First-principles data

RuCoPtNi (Pmmm), on the lattice of FeCoPtNi by PBE => density of states N(E) averaged over approximately EF ± 0.2 eV 1.436 states/eV per atom, near-EF spin polarization -8.54 %, maximum local spin moment 1.414 μB
rhombohedral InGaZnO4 (IGZO) (R3m, No. 160), uniaxial [11-20] strain of +1% by PBEsol => electron effective mass m* 0.18 m_e; vs expt.: unstrained InGaZnO4 (amorphous): electron mass 0.34 m_e
CsCoV2O7 (P2/c) by r²SCAN => maximum local spin moment 0.000 μB
cubic CdAl (Fd-3m, No. 227) by PBEsol => V/N 19.7 A^3/atom
monoclinic NbW2Mo (Pm, No. 6), +1.5% strain along [100], no Poisson relaxation by PBEsol => theoretical bandgap 0.00 eV
monoclinic Cs4SnTeS3 (Cc, No. 9) by PBEsol => theoretical bandgap 1.67 eV
orthorhombic Zr3Ta3Ga4 (Amm2, No. 38), under biaxial strain of -0.8% in the (001) plane by PET-OMat-S (machine-learned potential) => V/N 18.1 A^3/atom
Bi2Se2Te, two-dimensional (2D) nanosheet, +1.5% in-plane biaxial strain by PBE+D3(BJ) => theoretical bandgap 1.01 eV
Zr3S2Se4, sheet by PBE => IP 5.75 eV
TaNb3 (Fm-3m), +2% biaxial strain in the (001) plane, other dimensions held by LDA => density of states N(E) averaged over approximately EF ± 0.2 eV 1.520 states/eV per atom, mean magnitude of the group velocity on the Fermi surface 5.148 10⁵ m/s
TaNbO5 (Pmc21) by PBE => d_max from Ta to its first coordination shell 2.077 Å
rhombohedral Bi2MnFeO6 (R3, No. 146), under biaxial strain of -3% in the (0001) plane by PBEsol => cell length a 5.327 Å, unit cell dimension c 13.93 Å, theoretical density 9.089 g/cc, average distance from each atom to its closest neighbor 2.005 Å, shortest O–neighbor distance in the first coordination shell 1.899 Å, d_max from O to its first coordination shell 2.040 Å
WMoTe4 (P-6m2), +1.5% biaxial strain in the (0001) plane by LDA => strain energy Es 5.853 meV atom⁻¹, avg. in-plane stress (+ = tension) 2.539 GPa
orthorhombic CSi3O8 (Cmmm, No. 65) by PBEsol => formation energy -1.98 eV/atom
Na3PS4 (P-421c), at 3 GPa by PBEsol => V/N 19.1 A^3/atom; vs expt.: Na3PS4 (P-421c) at ambient pressure: volume 21.44 Å³/atom (300 K, diffraction)
monoclinic Ga3AlN4 (Pm, No. 6) by r²SCAN => longitudinal sound velocity vl (polycrystalline) 8.111 km s⁻¹, transverse acoustic velocity vT in polycrystalline form 4.659 km s⁻¹, Debye temperature from elastic constants 690.0 K
hexagonal BaTaS3 (P63/mmc, No. 194) by PBE => formation energy -1.51 eV/atom
PtCu3 (Pm-3m) by r²SCAN => νH 0.357, longitudinal sound velocity vl (polycrystalline) 4.574 km s⁻¹, transverse acoustic velocity vT in polycrystalline form 2.156 km s⁻¹, Debye temperature from elastic constants 310.8 K
FeSe (P4/nmm) by rev-vdW-DF2 (remark: doubtful) => theoretical density 6.167 g/cc, average distance from each atom to its closest neighbor 2.299 Å, cell length a 3.643 Å, unit cell dimension c 5.471 Å, shortest Fe–X distance (X any atom) 2.299 Å; vs expt.: density 6.7 g/cm³ (300 K), a = 3.775, c = 5.527 Å (295 K, powder X-ray diffraction)
tetragonal YLaSb2Te2 (P4mm, No. 99) by PBEsol => theoretical density 7.022 g/cc, average distance from each atom to its closest neighbor 3.127 Å, cell length a 4.289 Å, unit cell dimension c 9.339 Å, average distance from the Y site to its 9 nearest neighbors 3.225 Å
Nb2S3Se (P-6m2) by PBE+D3(BJ) => theoretical density 5.183 g/cc, average distance from each atom to its closest neighbor 2.497 Å, cell length a 3.333 Å, unit cell dimension c 24.04 Å, average distance from the Nb site to its 6 nearest neighbors 2.498 Å
TiO2 (Fd-3m) by PBE (remark: doubtful) => lowest optical phonon frequency at Γ (imaginary shown as negative) 29.68 1/cm
orthorhombic TiSi (titanium monosilicide) (Cmmm, No. 65), under biaxial strain of +3% in the (001) plane by LDA => V/N 14.3 A^3/atom
orthorhombic LaNiIn2 (Cmmm, No. 65) by PBEsol => density of states N(E) averaged over approximately EF ± 0.2 eV 0.716 states/eV per atom
MgI2 (R-3m), +3% biaxial strain in the (0001) plane by PBE+D3(BJ) => theoretical direct band gap 3.357 eV
MgP2SnS6, two-dimensional (2D) nanosheet, -0.8% in-plane biaxial strain by PBEsol => IP 5.60 eV
InGaAlSb3 (P3m1), +1% uniaxial strain along [1-100] by PET-MAD-S 1.6+D3(BJ) (machine-learned potential) => V/N 30.7 A^3/atom
wurtzite zinc sulfide, uniaxial [11-20] strain of +1.6% by PBEsol (remark: without LO-TO splitting) => highest optical phonon frequency at Γ 335 1/cm; vs expt.: unstrained ZnS (F-43m): highest zone-centre phonon 277 cm⁻¹ (Raman scattering at room temperature)
cubic CePdSn (F-43m, No. 216) by PBEsol => bulk modulus 95 GPa
NbCr2MoP4 (Pm), at 6 GPa by LAK => magnetic moment 0.39 Bohr magnetons per atom
eta-AuSn4 (Ccce), +1.5% biaxial strain in the (010) plane by PBEsol => density of states N(E) averaged over approximately EF ± 0.2 eV 0.451 states/eV per atom, strain energy Es 2.309 meV atom⁻¹, avg. in-plane stress (+ = tension) 1.031 GPa
B2 MnPd (Pm-3m) by PBE => cell length a 3.107 Å, theoretical density 8.934 g/cc, average distance from each atom to its closest neighbor 2.691 Å; vs expt.: a = 3.15 Å (diffraction)